With GGA-PBEsol, we obtain for N2Te3O2 [C2/c] a calculated electronic band gap of 0.00 eV.
With r2SCAN+D3(BJ), we obtain for 2H-WSe2 [P63/mmc] (remark: without LO-TO splitting) a highest phonon wavenumber at q = 0 (without LO–TO splitting) of 311 cm^-1. Experimentally, WSe2 (P63/mmc) has a highest zone-centre phonon of 310 cm⁻¹ (resonant Raman scattering).
With r²SCAN, we obtain for Ru2Pt [C2/c] a ⟨d_NN⟩ (Pt site, 12-fold coordination) of 2.711 Å.
With PET-MAD-S 1.6 (machine-learned potential), we obtain for In3GaTeS3 [Pm] (under biaxial strain of +0.5% in the (001) plane) a mean atomic volume of 26.2 Å³ per atom.
With DFT-LDA, we obtain for GaSe2 [P-1] a calculated electronic band gap of 0.27 eV.
Calculations on Ir4Ru [I4/m] with r²SCAN yield an a-axis length of 6.058 Å, a cell parameter along the c axis of 3.830 Å, a calculated density of 20.56 g cm⁻³, a ⟨d_NN⟩ of 2.696 Å and a mean Ru–neighbor distance (12 nearest neighbors) of 2.705 Å.
Calculations on Pb3SnTi2O9 [P4mm] with MACE-MPA-0 (machine-learned potential) yield a mean atomic volume of 14.6 Å³ per atom.
Calculations on SrLa2Ag [P4mm] with HSE (remark: doubtful: it includes the strain energy of another functional's geometry) yield an enthalpy of formation of -0.05 eV atom⁻¹.
With HSE, we obtain for CrSe2 [R-3m] a total magnetic moment per atom of 0.79 Bohr magnetons per atom.
Calculations on ZrPtPdZn [Imm2] (constrained to the ZrPtNiZn lattice) with HSE yield a softest optical mode frequency at q = 0 (negative if unstable) of 105.4 cm^-1.
Calculations on LaYV2O8 [I-4m2] with revTPSS yield an electron band mass of 1.18 m_0.
With r²SCAN, we obtain for Pd2CuZn [C2/m] a calculated density of 10.28 g cm⁻³, a ⟨d_NN⟩ of 2.608 Å, an a-axis length of 8.453 Å, a b-axis lattice constant of 2.796 Å, a cell parameter along the c axis of 4.767 Å and a cell angle beta (conventional cell) of 101.5 degrees.
Calculations on Y2Fe4Si3Ge [Amm2] with PET-OMat-S (machine-learned potential) yield a mean atomic volume of 15.2 Å³ per atom.
With r²SCAN, we obtain for RbGeO6I [P312] a softest optical mode frequency at q = 0 (negative if unstable) of 71.39 cm^-1, an ε_∞ (isotropic average) of 2.866, a n_avg (long-wavelength limit, mean over directions) of 1.693 and an extraordinary minus ordinary refractive index of -0.226.
Calculations on Ba2VO4 [I4/mmm] (under biaxial strain of +2% in the (100) plane) with HSE (remark: without LO-TO splitting) yield a highest phonon wavenumber at q = 0 (without LO–TO splitting) of 576 cm^-1.
With GGA-PBEsol, we obtain for LiBaBi [P4/nmm] a softest optical mode frequency at q = 0 (negative if unstable) of 52.61 cm^-1, an isotropic average of the lattice thermal conductivity tensor at 300 K of 2.588 W/m-K, a κ_L (⊥ c, 300 K) of 3.031 W/m-K, a c-axis lattice thermal conductivity at 300 K of 1.703 W/m-K and an average lattice thermal conductivity of the isotopically pure crystal at 300 K of 2.615 W/m-K.
Calculations on KTlPb2Cl6 [R3] with DFT-LDA yield an electron band mass of 0.92 m_0.
Calculations on beta-Nb2N with PBEsol+DMFT yield a long-time d-shell moment in the paramagnet (maximum over sites) of 0.026 Bohr magnetons, a max. d-shell μ_inst of 1.677 Bohr magnetons and a quasiparticle mass renormalisation of 1.099.
Calculations on chalcopyrite ZnSnAs2 [I-42d] (under biaxial strain of -1% in the (001) plane) with PET-MAD-S 1.6 (machine-learned potential) yield a softest optical mode frequency at q = 0 (negative if unstable) of 71.19 cm^-1.
Calculations on BaMgPdZn [Cm] with BEEF-vdW yield a mean atomic volume of 27.3 Å³ per atom.
With r2SCAN+rVV10, we obtain for AlB3N3As [R3m] a mean atomic volume of 8.9 Å³ per atom.
Calculations on CrFePt2Pd2Cu2 [C222] with optPBE-vdW (remark: not the ground state) yield a total magnetic moment per atom of 0.84 Bohr magnetons per atom.
With r2SCAN+D4, we obtain for Cd2Zn2S3Se [R3m] a harmonic average of the effective mass of holes over crystal directions of 0.372 m_0.
Calculations on InAlPSb [Pmm2] with r2SCAN0 yield a calculated electronic band gap of 1.72 eV.
With r²SCAN, we obtain for Mg2STe [P3m1] (under biaxial strain of +0.75% in the (0001) plane) a relative change in the (0001) interplanar spacing of -0.629 %.
Calculations on SiSSe [Ima2] (under biaxial strain of +1% in the (010) plane) with HSE06+D3 yield a calculated electronic band gap of 3.50 eV.
Calculations on Co4CuAgAl2 [Cmmm] (+1.5% biaxial strain in the (001) plane) with HISS (remark: doubtful: the run may have ended in a false, metastable or unconverged electronic or spin state) yield a density of electronic states g(E) within roughly 0.2 eV on either side of the Fermi level of 0.279 states/eV per atom, a spin polarization around the Fermi energy of -6.39 %, a largest on-site spin moment of 1.877 Bohr magnetons, an E_strained − E_unstrained of 161.1 meV per atom and a mean in-plane stress σ_∥ (positive = tensile) of 1.040 GPa.
Calculations on NiAs-type CrTe with r²SCAN yield a mean atomic volume of 23.7 Å³ per atom. In the lab, it shows a volume of 21.31 Å³/atom (diffraction).
Calculations on Cd2Zn3Se2Te3 [R3m] with PET-MAD-S 1.6 (machine-learned potential) yield a mean atomic volume of 28.7 Å³ per atom.
Calculations on LaRuBN [P4/nmm] with r2SCAN+rVV10 yield an enthalpy of formation of -1.06 eV atom⁻¹.
With vdW-DF-cx, we obtain for NiPtBr6 [R-3] (remark: not the ground state; doubtful: it includes the strain energy of another functional's geometry) an enthalpy of formation of -0.48 eV atom⁻¹.
Calculations on Hf2CS [R3m] with r²SCAN (remark: doubtful: the average over energy may be far from the value at the Fermi level itself, and can even change the other way) yield a density of electronic states g(E) within roughly 0.2 eV on either side of the Fermi level of 0.103 states/eV per atom.